{"formula": "trigonal Cd3Zn5S4Se4", "sg": "P3m1, No. 156", "case": "neutral Se_{S} (site 1 of 4), periodic cell with 48 atoms", "xc": "DFT-PBEsol", "calculated largest gap near E_F [eV]": 0.719, "calculated electronic gap between occupied and empty levels [eV]": 0.719}
{"formula": "thortveitite-type In2Ge2O7", "sg": "C2/m", "measured": "band gap = 4.43 eV", "xc": "DFT-HSE06", "calculated largest gap near E_F [eV]": 3.829, "calculated electronic gap between occupied and empty levels [eV]": 3.829}
{"formula": "2H-WSe2", "case": "Al_{W}, 1 out of 8", "measured": "undoped WSe2 (2H, P63/mmc): band gap = 1.2 eV (bulk, indirect)", "xc": "r2SCAN+rVV10", "calculated largest gap near E_F [eV]": 0.741, "calculated electronic gap between occupied and empty levels [eV]": 0.000}
{"formula": "trigonal Ba3Y2MoO9", "sg": "P-3m1, No. 164", "case": "neutral V_{O} (6-fold site), periodic cell with 30 atoms", "xc": "DD-r2SCANH", "remark": "doubtful: a hybrid seldom loses a moment, so this one has probably kept a false state from its start", "calculated largest gap near E_F [eV]": 2.226, "calculated electronic gap between occupied and empty levels [eV]": 0.000, "net spin magnetization integrated over the cell [Bohr magnetons]": 0.000, "largest atomic spin magnetic moment [Bohr magnetons]": 0.231}
{"formula": "CsSr2Nb3O10", "sg": "P4/mmm", "xc": "DFT (LDA)", "calculated largest gap near E_F [eV]": 1.455, "calculated electronic gap between occupied and empty levels [eV]": 1.455}
{"formula": "trigonal Mg2HgZn5S8", "sg": "P3m1, No. 156", "case": "neutral V_{S} (site 8 of 8), periodic cell with 64 atoms", "xc": "mBEEF", "calculated largest gap near E_F [eV]": 1.672, "calculated electronic gap between occupied and empty levels [eV]": 1.672}
{"formula": "orthorhombic InGa5P3As3", "sg": "Pmm2, No. 25", "case": "neutral As_{Ga} (next to 4 As), periodic cell with 24 atoms", "xc": "mBJ", "calculated largest gap near E_F [eV]": 0.534, "calculated electronic gap between occupied and empty levels [eV]": 0.456}
{"formula": "rhombohedral MnCr2GeS6", "sg": "R3, No. 146", "case": "neutral Cu_{i}, periodic cell with 30 atoms", "xc": "HSE12", "calculated largest gap near E_F [eV]": 0.317, "calculated electronic gap between occupied and empty levels [eV]": 0.000, "net spin magnetization integrated over the cell [Bohr magnetons]": 31.98, "largest atomic spin magnetic moment [Bohr magnetons]": 4.476}
{"formula": "rhombohedral Fr2HCl", "sg": "R-3m, No. 166", "case": "neutral V_{Cl}, periodic cell with 28 atoms", "xc": "RS-DDH", "calculated largest gap near E_F [eV]": 2.801, "calculated electronic gap between occupied and empty levels [eV]": 1.831, "net spin magnetization integrated over the cell [Bohr magnetons]": 1, "largest atomic spin magnetic moment [Bohr magnetons]": 0.017}
{"formula": "orthorhombic Pb3SnSSe3", "sg": "Amm2, No. 38", "case": "neutral V_{Se} (next to 4 Pb and 2 Sn), periodic cell with 32 atoms", "xc": "DFT-r2SCAN", "calculated largest gap near E_F [eV]": 0.299, "calculated electronic gap between occupied and empty levels [eV]": 0.299}
{"formula": "hexagonal La2O3", "sg": "P-3m1, No. 164", "case": "Eu_{La}, 1 out of 18", "measured": "undoped La2O3 (P-3m1): band gap = 5.4 eV", "xc": "DFT-HSE06", "remark": "doubtful", "calculated largest gap near E_F [eV]": 3.359}
{"formula": "Zn4NiP7", "sg": "P1", "case": "middle pair", "xc": "DFT-HSE06", "calculated largest gap near E_F [eV]": 0.769, "calculated electronic gap between occupied and empty levels [eV]": 0.769}
{"formula": "orthorhombic SnSi7Ge8", "sg": "Amm2, No. 38", "case": "neutral V_{Si} (site 3 of 4), periodic cell with 48 atoms", "xc": "DFT-HSE06", "calculated largest gap near E_F [eV]": 0.433, "calculated electronic gap between occupied and empty levels [eV]": 0.000}
{"formula": "hexagonal Ga2SeS", "sg": "P-6m2, No. 187", "case": "Ge_{Ga} (site 2 of 4), 1 out of 24", "xc": "BEEF-vdW", "remark": "doubtful", "calculated largest gap near E_F [eV]": 0.634}
{"formula": "trigonal Cd7ZnS6Se2", "sg": "P3m1, No. 156", "xc": "rev-vdW-DF2", "calculated largest gap near E_F [eV]": 0.636, "calculated electronic gap between occupied and empty levels [eV]": 0.636}
{"formula": "trigonal ScInN2", "sg": "P3m1, No. 156", "case": "Pb_{Sc} (site 1 of 3), 1 out of 9", "xc": "DFT-HSE06", "calculated largest gap near E_F [eV]": 1.033, "calculated electronic gap between occupied and empty levels [eV]": 0.326, "net spin magnetization integrated over the cell [Bohr magnetons]": 0.990, "largest atomic spin magnetic moment [Bohr magnetons]": 0.153}
{"formula": "K2Ag2TiSe4", "sg": "C222", "case": "Sr substituting for K, 1 in 8", "xc": "PBEsol0", "calculated largest gap near E_F [eV]": 1.371, "calculated electronic gap between occupied and empty levels [eV]": 0.985, "net spin magnetization integrated over the cell [Bohr magnetons]": 1, "largest atomic spin magnetic moment [Bohr magnetons]": 0.411}
{"formula": "monoclinic CdHg2SeTe2", "sg": "C2, No. 5", "case": "In_{Cd}, 1 out of 4", "xc": "OFR2", "calculated largest gap near E_F [eV]": 0.294, "calculated electronic gap between occupied and empty levels [eV]": 0.000}
{"formula": "rock salt CdS", "sg": "Fm-3m, No. 225", "case": "Sn_{S}, 1 out of 16", "measured": "undoped CdS (hexagonal (greenockite)): band gap = 2.42 eV (direct)", "xc": "DFT-HSE06", "remark": "doubtful: the moment doesn't fit the electron count, so bands are partly filled on this k-mesh", "calculated largest gap near E_F [eV]": 0.333, "calculated electronic gap between occupied and empty levels [eV]": 0.000, "net spin magnetization integrated over the cell [Bohr magnetons]": 2.714, "largest atomic spin magnetic moment [Bohr magnetons]": 0.675}
{"formula": "orthorhombic TiWO5", "sg": "Pmm2, No. 25", "xc": "DFT-PBEsol", "calculated largest gap near E_F [eV]": 0.275, "calculated electronic gap between occupied and empty levels [eV]": 0.275}
{"formula": "triclinic CsInBr3", "sg": "P-1, No. 2", "xc": "B1WC", "calculated largest gap near E_F [eV]": 3.741, "calculated electronic gap between occupied and empty levels [eV]": 3.741}
{"formula": "rhombohedral Sn2Ge3SiN8", "sg": "R3m, No. 160", "xc": "DFT (LDA)", "calculated largest gap near E_F [eV]": 1.748, "calculated electronic gap between occupied and empty levels [eV]": 1.748}
{"formula": "As2Te3", "case": "nanosheet", "xc": "WC", "calculated largest gap near E_F [eV]": 0.620, "calculated electronic gap between occupied and empty levels [eV]": 0.620}
{"formula": "4H-SiC", "measured": "band gap = 3.2 eV (4H, 300 K)", "xc": "PBEsol0", "calculated largest gap near E_F [eV]": 3.830, "calculated electronic gap between occupied and empty levels [eV]": 3.830}
{"formula": "Sr3GeN3", "sg": "R-3", "xc": "HISS", "remark": "doubtful", "calculated largest gap near E_F [eV]": 1.064}
{"formula": "TaGaOCl4", "case": "Br substituting for Cl in a sheet, 1 in 16", "xc": "r2SCAN+SOC", "calculated largest gap near E_F [eV]": 2.179, "calculated electronic gap between occupied and empty levels [eV]": 2.179}
{"formula": "Sr3Bi2S4Te2", "sg": "R-3m", "xc": "r2SCAN-L", "calculated largest gap near E_F [eV]": 1.295, "calculated electronic gap between occupied and empty levels [eV]": 1.295}
{"formula": "In5AlP6", "sg": "C2", "case": "Ge substituting for P (site 3 of 3), 1 in 18", "xc": "DFT-HSE06", "calculated largest gap near E_F [eV]": 1.455, "calculated electronic gap between occupied and empty levels [eV]": 0.000}
{"formula": "tetragonal BPSe4", "sg": "I-4, No. 82", "case": "neutral P_{i}, periodic cell with 30 atoms", "xc": "DFT-HSE06", "remark": "doubtful: the run may have ended in a false, metastable or unconverged electronic or spin state", "calculated largest gap near E_F [eV]": 1.510, "calculated electronic gap between occupied and empty levels [eV]": 0.000, "net spin magnetization integrated over the cell [Bohr magnetons]": 0.000, "largest atomic spin magnetic moment [Bohr magnetons]": 0.000}
{"formula": "tetragonal CdAs2", "sg": "I4_122, No. 98", "case": "Pd_{As}, 6.25% Pd doping", "measured": "undoped CdAs2 (I4122): band gap = 1.0 eV (298 K)", "xc": "DFT-PBEsol", "calculated largest gap near E_F [eV]": 0.371, "calculated electronic gap between occupied and empty levels [eV]": 0.000}
{"formula": "powellite (CaMoO4)", "case": "N_{O}, 12.5% N doping", "measured": "undoped CaMoO4 (I41/a): band gap = 4.76 eV (single crystal, optical absorption edge)", "xc": "B3LYP", "remark": "doubtful", "calculated largest gap near E_F [eV]": 2.192}
{"formula": "monoclinic ZrGe2Si3N8", "sg": "Cc, No. 9", "case": "neutral Si_{Ge} (site 1 of 2), periodic cell with 28 atoms", "xc": "TASK", "calculated largest gap near E_F [eV]": 4.133, "calculated electronic gap between occupied and empty levels [eV]": 4.133}